| crystal | symmetry | theory | volume per atom [Å³ per atom] | observed |
|---|---|---|---|---|
| Na2Fe3O6 | C2/m | r²SCAN+U+rVV10 | 11.3 | - |
| Ruddlesden-Popper Ba$_2$SnO$_4$ | - | r²SCAN+rVV10 | 16.2 | volume = 16.17 Å³/atom (diffraction) |
| TlMg$_7$ScSi$_7$F$_{48}$ | P1, triclinic | r2SCAN | 11.6 | - |
| Cd$_3$InSbTe$_3$ | R3m, rhombohedral | r²SCAN+rVV10 | 34.8 | - |
| Mg$_2$In$_2$Se$_5$ | R3m, rhombohedral | r²SCAN+rVV10 | 25.5 | - |
| K$_2$Cu$_7$ZnS$_6$ | Cmm2, orthorhombic | r2SCAN | 17.6 | - |
| K$_3$NaSn$_4$O$_6$ | R3, rhombohedral | HSE06 | 20.4 | - |
| TiGeTe$_4$ | Cmc2$_1$, orthorhombic | r²SCAN+rVV10 | 28.4 | - |
| Cs$_2$Ge$_2$SiO$_7$ | P$\bar{1}$, triclinic | r²SCAN+rVV10 | 17.2 | - |
| AgTa4S8 | P63/mmc | r2SCAN | 20.0 | - |
| BaCu$_2$Si$_2$ | I4/mmm, tetragonal | r2SCAN | 18.9 | - |
| anatase HfO$_2$ | - | HSE06 | 14.0 | HfO2 (P21/c): volume = 11.53 Å³/atom (diffraction) |